Calculated properties

crystal; symmetry; functional; volume [Å³ per atom]; experimental value
Li2Lu2Cu2P3; P-3m1; DFT-r2SCAN; 16; -
half-Heusler LiCdAs; F-43m, cubic; r2SCAN+rVV10; 20; -
ordered Mg0.5Zn0.5O; R-3m, rhombohedral; DFT-r2SCAN; 10; -
hafnium telluride (Hf2Te); P4/nmm, tetragonal; DFT-r2SCAN; 25; -
palladium zinc phosphide (PdZnP); Pnma, orthorhombic; DFT-r2SCAN; 19; -
thallium chloride (TlCl3); C2/m, monoclinic; r2SCAN+rVV10; 28; -
YGaGeO5; Pbam, orthorhombic; DFT-r2SCAN; 11; -
gunningite (ZnSO4·H2O); -; r2SCAN+rVV10; 10; volume 9.83 Å³/atom (diffraction)